Simulation summary

## monoclinic LiBeN (space group P21/c, monoclinic)
r²SCAN, of the electrons alone, at long wavelengths results
real part of the refractive index: 2.037
optical birefringence: 0.079

## trigonal LiP3S2 (space group P-3m1, trigonal)
DFT (r2SCAN) results
magnetic moment: 0.0 μB/atom

## NaTaO3 (space group R-3)
DFT (r2SCAN) results
static ε_r: 12
experiment: NaTaO3 (Pnma): static permittivity = 113.8 (polycrystal, microwave measurement at 3.52 GHz)

## trigonal CaY3ScSi3 (space group P-31m, trigonal)
PBEsol, from the Fermi surface results
mean plasma frequency: 1.26 eV

## CsRbPb2Br6 (space group Pm)
DFT (r2SCAN) results
volume per atom: 40 A^3/atom

## orthorhombic NiZrTe5 (space group Cmcm, orthorhombic)
r²SCAN+rVV10, from the Fermi surface results
mean plasma frequency: 3.36 eV

## SrPd2Ag4 (space group I4/mmm)
DFT (r2SCAN) results
volume per atom: 19 A^3/atom

## BiAsO4 (space group I41/a)
hybrid DFT (HSE06) results
calculated E_g^dir: 4.55 eV

## Ti5N4H (space group R-3m)
anisotropic Eliashberg theory in r²SCAN results
T_c (anisotropic Eliashberg, r2SCAN): 19.6 K

## LiYPd2As2 (space group P-3m1)
phonons alone in r²SCAN, at 300 K results
electronic mean free path ℓ at T = 300 K calculated with r²SCAN: 4.8 nm

## Cs2CdGe4 (space group Imm2), gap: own, wavelength: 1550, thickness: 500
r²SCAN+rVV10 results
birefringence at 1550 nm: 0.766

## monoclinic Ga2Se5 (space group P21, monoclinic)
r²SCAN+D4 results
mass density: 4.57 g/cm^3

## rhombohedral PbTiO3 (space group R3m, rhombohedral)
DFT (r2SCAN) results
conduction-band density of states effective mass: 5.152 m_e
lightest principal electron mass: 2.00 m_e
effective electron mass m_n* in the direction of largest mass: 2.28 m_e
vertical energy gap from the conduction band edge to the next band up: 0.18 eV
DOS effective mass m_d* for holes: 1.54 m_e
minimum eigenvalue of the hole effective-mass tensor: 0.569 m_e

## LiAg2Ge (space group Fm-3m)
DFT (r2SCAN) results
spectral width of the transparent region above the lowest plasmon frequency: 0.00 eV
width of the hyperbolic energy window: 0.00 eV
chroma: 15
lightness L*: 64
color coordinate a*: 10
CIE b*: -11

## monoclinic Er2OS2 (space group P21/c, monoclinic)
DFT (r2SCAN) results
enthalpy of formation: -3.0 eV atom⁻¹

## Ni3P (space group R3)
DFT (r2SCAN) results
magnetic moment: 0.0 μB/atom